We ran DFT-PBE on ScInSiGeO7 (P1) and found that its volume per atom is 12.6 Å^3/atom.

We ran SevenNet-l3i5 (machine-learned potential) on Ti$_2$ZrPb$_3$O$_9$ (P4mm, #99) (-0.75% equibiaxial strain in (001)) and found that its volume per atom is 14.6 Å^3/atom.

We ran PET-OMAD-S+D3(BJ) (machine-learned potential) on Al$_2$Ga$_2$P$_3$As (Amm2, #38) and found that its volume per atom is 20.3 Å^3/atom.

When NiPdCo$_2$Ge$_4$ (Pm, #6) (-0.75% equibiaxial strain in (001)) is calculated with PET-MAD-S 1.6 (machine-learned potential), the volume per atom is 13.7 Å^3/atom.

When hexagonal molybdenum phosphide (-1.6% equibiaxial strain in (0001)) is calculated with DFT (LDA), the volume per atom is 13.7 Å^3/atom. When unstrained MoP (P-6m2) is measured, the volume is 14.35 Å³/atom (diffraction).

We ran PET-OMat-S (machine-learned potential) on Ni$_2$Pd (P6$_3$/mmc, #194) and found that its volume per atom is 12.7 Å^3/atom.

We ran DFT-r2SCAN on ZrNbO4 (P-4m2) (-0.75% biaxial strain in the (001) plane) and found that its volume per atom is 10.8 Å^3/atom.

When Mo$_2$WTaN$_2$ (P2$_1$/m, #11) (-1.5% [100] uniaxial strain) is calculated with DFT-PBEsol, the volume per atom is 11.9 Å^3/atom.